[r²SCAN] Ca₃CSe in C2/m, spin polarisation off: formation enthalpy = -0.96 eV atom⁻¹
[r²SCAN] TaNb3C4 in Cmmm: formation enthalpy = -0.65 eV atom⁻¹
[r²SCAN] ZrSi3 in Pmma, no spin: formation enthalpy = -0.46 eV atom⁻¹
[r²SCAN+rVV10] BiCu4O3 in P4/nbm: formation enthalpy = -0.49 eV atom⁻¹
[r²SCAN] ordered Cd₀.₅Zn₀.₅Sb in P2₁/m: formation enthalpy = -0.04 eV atom⁻¹
[r²SCAN+rVV10] ZnHg₂O₃ in P2₁/c: formation enthalpy = -0.77 eV atom⁻¹
[r²SCAN] SrYSnSb3 in Pm: formation enthalpy = -0.83 eV atom⁻¹
[r²SCAN+rVV10] AuS in C2/m, spin polarisation off: formation enthalpy = -0.09 eV atom⁻¹
[r²SCAN] WIn₄O₅ in P2₁/c: formation enthalpy = -1.48 eV atom⁻¹
[r²SCAN+rVV10] BaYAgTe3 in Cmcm: formation enthalpy = -1.49 eV atom⁻¹
[r²SCAN] MnWB in Pnma: formation enthalpy = -0.35 eV atom⁻¹
[r²SCAN] In₄CuIr₄ in Imm2: formation enthalpy = -0.04 eV atom⁻¹
[r²SCAN] Ru₂Ba₃P₄ in I4/mmm: formation enthalpy = -0.85 eV atom⁻¹
[r²SCAN] Ni₅TiGe in Cm: formation enthalpy = -0.32 eV atom⁻¹
[r²SCAN] Sn₃Pd₄Mn₅ in I4/mmm: formation enthalpy = -0.37 eV atom⁻¹
[r²SCAN+U] V₄Al₈BaO₁₇ in P6₃/mmc: formation enthalpy = -3.01 eV atom⁻¹
[r²SCANh] Mg₃Sb₂ in I4₁/acd: formation enthalpy = -0.55 eV atom⁻¹; vs expt.: Mg3Sb2 (hexagonal, P-3m1): formation enthalpy -300 kJ/mol (298 K)
[r²SCAN] Sn₂ZnAu₂Cu₂Ni₂Ba in R3̄m: formation enthalpy = -0.22 eV atom⁻¹
[r²SCAN+rVV10] Cs₆O₄N₁₀ in R3̄c: formation enthalpy = -0.58 eV atom⁻¹
[r²SCAN+U+rVV10] NiBi₂O₅ in I4/mmm: formation enthalpy = -0.91 eV atom⁻¹
[PBEsol] Nb₄K₂O₁₁ in P1: formation enthalpy = -2.63 eV atom⁻¹
[r²SCAN] Cu₂Co₂MgCa in Imm2: formation enthalpy = 0.05 eV atom⁻¹
[r²SCAN] Ga₃YN₄ in P6₃/mmc: formation enthalpy = -0.66 eV atom⁻¹
[r²SCAN+rVV10] ordered GeSe₀.₅S₀.₅ in P2₁/m: formation enthalpy = -0.22 eV atom⁻¹
[r²SCAN] ZrY₄Si in P1̄: formation enthalpy = -0.29 eV atom⁻¹
[r²SCAN] Ni₂Ca in I4₁/amd: formation enthalpy = 0.02 eV atom⁻¹
[r²SCAN] Fe5Al4 in I4/mmm: formation enthalpy = -0.17 eV atom⁻¹
[r²SCAN+rVV10] B8 MgTe: formation enthalpy = -1.01 eV atom⁻¹; vs expt.: MgTe (P63mc): formation enthalpy -208 kJ/mol (powder, tabulated experimental enthalpy)
[r²SCAN] Co₂MnAs in P4/nmm: formation enthalpy = -0.23 eV atom⁻¹
[r²SCAN] Ga₅NiSr₂Si in Cmcm: formation enthalpy = -0.43 eV atom⁻¹
[r²SCAN+rVV10] Mg₂LaAsS₅ in P6₃/mmc: formation enthalpy = -1.35 eV atom⁻¹
[r²SCAN+U] Re₂FeMn₂F₁₅ in Cc: formation enthalpy = -2.57 eV atom⁻¹